Calculated properties

Q: What does PBE+U give for monoclinic CoTlLa2O6 [P21/c]?
A: The formation energy is -2.5 eV/atom.

Q: What does PBEsol give for monoclinic GeSi2 [C2/m] (+2.4% uniaxial strain parallel to [100])?
A: The lattice constant a is 13.23 Å, the lattice constant b is 3.897 Å, the lattice constant c is 5.501 Å, the density is 3.346 g/cm³, the mean distance to the nearest neighbour is 2.378 Å and the shortest distance from Si to its first shell of neighbours is 2.360 Å.

Q: What does PBEsol give for Pt6STe5 [Cm] (+5.4% shear strain between [100] and [010])?
A: The mean distance to the nearest neighbour is 2.504 Å, the shortest distance from S to its first shell of neighbours is 2.342 Å and the longest distance from S to its first shell of neighbours is 2.344 Å.

Task: estimate the PET-OMat-S (machine-learned potential) result for monoclinic SnSi4Ge5 [Cm] (under biaxial strain of +2.4% in the (010) plane).
Answer: volume 24 Å³/atom

Task: estimate the PBE result for orthorhombic Au5Ni2RbCs2 [Amm2].
Answer: formation energy -0.1 eV/atom

Task: estimate the PBE+D3(BJ) result for trigonal Ga2In2SSe3 [P3m1] (under biaxial strain of -2% in the (0001) plane).
Answer: lattice constant a 3.777 Å, lattice constant c 16.42 Å, density 5.223 g/cm³, mean distance to the nearest neighbour 2.520 Å, shortest distance from S to its first shell of neighbours 2.406 Å and longest distance from S to its first shell of neighbours 2.406 Å

Task: estimate the r2SCAN result for rhombohedral NbTaNa2O6 [R3] ((0001) biaxial strain, ε∥ = +3%, ε⊥ = 0).
Answer: energy relative to the unstrained cell 19.45 meV/atom and mean in-plane stress, positive in tension 7.811 GPa

Q: What does PBEsol give for K2Hg3Sn2S8 [C2]?
A: The formation energy is -0.6 eV/atom.

Q: What does PBE give for MnFePtNi [Pmmm] (+1.5% biaxial strain in the (001) plane)?
A: The volume is 13 Å³/atom.

Q: What does r2SCAN give for cubic zinc oxide (ZnO) [F-43m]?
A: The hole mass (harmonic mean over directions) is 0.502 m_e.
In experiments on ZnO (wurtzite, P63mc), the hole mass is 0.59 m_e (single value).

Q: What does HSEsol give for rhombohedral PTO (PbTiO3) [R3m] (lattice fixed to that of BaTiO3)?
A: The calculated band gap is 3.5 eV.

Q: What does HSE06@PBE give for monoclinic aluminum niobate?
A: The calculated band gap is 5.6 eV.

Task: estimate the PBE result for cubic cobalt (Co) [Fm-3m] (FM).
Answer: density of states within about 0.4 eV of the Fermi level 1.142 states/eV per atom, spin polarisation near the Fermi level -69.26 %, largest spin moment on one atom 1.677 μB, Drude plasma energy (mean over directions) 7.452 eV and resistivity times mean free path, ρλ (mean over directions) 4.572 10⁻¹⁶ Ω m²
Measurements on Co (P63/mmc) find a plasma energy of 3.97 eV (Drude fit by eye to infrared optical constants) and a product of resistivity and mean free path of 12.2 10⁻¹⁶ Ω m² (film, by Fuchs' model, Fuchs-Sondheimer fit of resistivity against thickness). Measurements on Co (cubic close-packed (fcc), nanocrystalline, Fm-3m) find an ordered moment of 1.8 μB (film, 21.6 nm, for Co, 300 K, SQUID magnetometry).

Task: estimate the PBE+U result for orthorhombic VScBaO4 [Cmcm].
Answer: lattice constant a 5.453 Å, lattice constant b 12.54 Å and lattice constant c 5.679 Å

Q: What does r2SCAN give for orthorhombic Hg2Mg2STe3 [Pmm2]?
A: The mean electron effective mass is 0.11 m_e.

Task: estimate the WC result for cubic vanadium monoselenide (VSe) [Fm-3m] (remark: not the ground state).
Answer: elastic constant C12 29.76 GPa, elastic constant C44 3.79 GPa, largest spin moment on one atom 2.356 μB and Poisson's ratio (Hill average) 0.388

Task: estimate the PBEsol result for orthorhombic RuMg3C4 [Immm].
Answer: density 4.174 g/cm³, mean distance to the nearest neighbour 1.809 Å, lattice constant a 3.409 Å, lattice constant b 4.453 Å, lattice constant c 11.64 Å and mean distance from the Mg site to its first shell of neighbours 2.361 Å

Task: estimate the LDA result for monoclinic Mg2GeSiN4 [Pc].
Answer: shortest distance from N to its first shell of neighbours 1.737 Å and longest distance from N to its first shell of neighbours 2.093 Å

Task: estimate the PBE+D3(BJ) result for trigonal W4Se7Te [P3m1] (under biaxial strain of -3.6% in the (0001) plane).
Answer: volume 19 Å³/atom

Task: estimate the r2SCAN result for tetragonal BiScNa2Sb [P4/nmm] (lattice fixed to that of Na2NdBiSb) (remark: doubtful).
Answer: density of states within about 0.2 eV of the Fermi level 0.255 states/eV per atom

Task: estimate the PBEsol result for trigonal GaInCu2O4 [P-3m1] (under biaxial strain of -1.2% in the (0001) plane).
Answer: energy relative to the unstrained cell 2.749 meV/atom and mean in-plane stress, positive in tension -2.712 GPa

Task: estimate the PBE result for rhombohedral ScTlTe2 [R-3m].
Answer: bulk modulus 33 GPa

Q: What does PBE give for rhombohedral NiPdSi4 [R-3m]?
A: The volume is 15 Å³/atom.

Q: What does PET-MAD-S 1.6 (machine-learned potential) give for rhombohedral InSc3N4 [R-3m] (-1.5% uniaxial strain parallel to [0001])?
A: The energy relative to the unstrained cell is 2.886 meV/atom and the uniaxial stress, positive in tension is -5.470 GPa.

Q: What does revPBE give for rhombohedral HgCd4Te5 [R3m] (under biaxial strain of +0.8% in the (0001) plane)?
A: The energy relative to the unstrained cell is 0.733 meV/atom and the mean in-plane stress, positive in tension is 0.422 GPa.

Task: estimate the SevenNet-l3i5 (machine-learned potential) result for orthorhombic ZnGePSb [I212121].
Answer: volume 24 Å³/atom

Q: What does PBEsol give for orthorhombic GaCsOSe [Pmm2] (at 2 GPa)?
A: The longest distance from O to its first shell of neighbours is 1.940 Å and the change in volume is -4.347 %.

Q: What does PET-OMAD-S (machine-learned potential) give for rhombohedral Ni4MgS6 [R-3] (-1% uniaxial strain parallel to [0001])?
A: The volume is 14 Å³/atom.

Q: What does PET-OMat-S (machine-learned potential) give for orthorhombic NbTaCN [Pmm2]?
A: The bulk modulus is 302 GPa.

Q: What does GW (G0W0 from PBE) give for rhombohedral ScAsSe2Te [R3m] (remark: doubtful: the step to a band edge, which was taken from another method's bands, may not hold here)?
A: The calculated smallest direct gap is 0.541 eV.

Q: What does PBEsol give for orthorhombic Ni4Co2PtMn [Pmm2] (lattice fixed to that of MnFeCo2Ni4)?
A: The calculated band gap is 0.0 eV.

Task: estimate the WC result for a nanosheet of In2ClBr.
Answer: hole mass (harmonic mean over directions) 0.725 m_e